Simulation summary

1. Co4Ni (space group I4/m): MS0 DOS near EF (about ±0.2 eV) 0.650 states/eV per atom, spin polarization near EF -54.95 %, largest atomic spin magnetic moment 1.756 Bohr magnetons
2. ilmenite-type cadmium metagermanate: HSE06 mass per unit volume 6.806 g/cm³, mean NN distance 1.948 Å, lattice parameter a 5.112 Å, lattice constant c 15.07 Å, mean Ge–neighbor distance (6 nearest neighbors) 1.909 Å [measured: a = 5.099, c = 14.932 Å (structure refinement); CdGeO3 (diopside type, C2/c): density 5.7 g/cm³ (direct density measurement)]
3. Hg2Zn4S5Se (space group P3m1), neutral mercury vacancy (site 2 of 2), 36-atom cell, chemical potentials of the pure elements: LDA (remark: doubtful: it includes the strain energy of another functional's geometry) energy of formation 2.56 eV
4. MgCu8In3 (space group P3m1), neutral indium vacancy (next to 12 Cu, 3 In and 1 Mg), 36-atom cell, chemical potentials of the pure elements: PBEsol energy of formation 1.33 eV
5. (10-10)-oriented Pt2PdSn6 surface (space group P-3m1), t_film = 15.7 Å: LDA (remark: doubtful: it includes the strain energy of another functional's geometry) E_surf 0.97 J m⁻²
6. (0001)-oriented bismuth trifluoride surface (space group P-3c1), t_film = 10.7 Å: HISS ionisation energy 9.78 eV
7. Sr2Ag3AlSn4 (space group P-4m2): PBEsol DOS near EF (about ±0.4 eV) 0.278 states/eV per atom
8. InSeS (space group P2_1/c), gallium-for-indium substitution, 1/8 substitution: HSE06 calculated widest DOS gap near the Fermi level EF 2.173 eV, calculated energy of the lowest unoccupied state relative to the highest occupied state 2.173 eV
9. VSn2PtSe8 (space group P2/m): LDA DOS near EF (about ±0.4 eV) 0.457 states/eV per atom, spin polarization near EF 47.43 %, largest atomic spin magnetic moment 1.397 Bohr magnetons
10. (1 1 0)-oriented Y5RhAu4 surface (space group P4/mmm), t_film = 5.0 Å: r2SCAN DOS near EF (about ±0.2 eV) 0.906 states/eV per atom
11. AgCu2I4 (space group I-4), Te substituting for I, 1 in 20: TM DOS near EF (about ±0.4 eV) 0.768 states/eV per atom
12. RuTlF6 (space group R-3m): PBEsol (remark: without LO-TO splitting) highest optical phonon frequency at Γ 631 cm^-1
13. La3Si2N3O4 (space group I-4m2), neutral interstitial copper, 60-atom cell, chemical potentials of the pure elements: r2SCAN+SOC energy of formation 5.42 eV
14. ScHf2Zr4 (space group R-3m): r2SCAN volume 23.3 Å3/atom
15. MnCr2O8, neutral antisite manganese on the chromium sublattice in a sheet, supercell size: 33 atoms: HSE06 ionisation energy 8.94 eV
16. (1 0 1)-oriented Ti2TaNi2Al5 surface (space group P4/mbm), t_film = 7.1 Å: AM05 (remark: doubtful: it includes the strain energy of another functional's geometry) E_surf 2.52 J m⁻²
17. Sr2SnF8 (space group C2/m), niobium-for-tin substitution, 1/4 substitution: r2SCAN+rVV10 (remark: doubtful: it includes the strain energy of another functional's geometry) substitutional energy -2.45 eV
18. CSi7 (space group C2/m): r2SCAN shortest interatomic distance d_min 1.835 Å
19. AuCu3Al2 (space group I4_1/amd): PET-OMat-S (machine-learned potential) enthalpy of formation -0.24 eV per atom
20. Y2Sc3In2N7 (space group R3m), S substituting for N (site 3 of 7), 1 in 21: HSE06 (remark: doubtful: it includes the strain energy of another functional's geometry) substitutional energy 0.69 eV
21. Ni2Cu3Al3 (space group P-62m), zinc-for-aluminum substitution, 1/9 substitution: PBEsol substitutional energy 0.73 eV
22. YScIrNi (space group F-43m): PBEsol DOS near EF (about ±0.2 eV) 0.533 states/eV per atom, average band velocity magnitude at EF 5.808 10⁵ m/s, arithmetic mean of the Voigt and Reuss shear moduli 42.04 GPa, VRH Young's modulus 113.9 GPa, stiffness matrix element C11 177.0 GPa, stiffness matrix element C12 108.2 GPa
23. TiNb3CN3 (space group R3m): PBEsol lowest optical-branch frequency at the BZ center (negative for an imaginary mode) 118.0 cm^-1
24. SrCaPtAl (space group R3m), (11-20) surface, 10.8 Å film: LDA workfunction 3.24 eV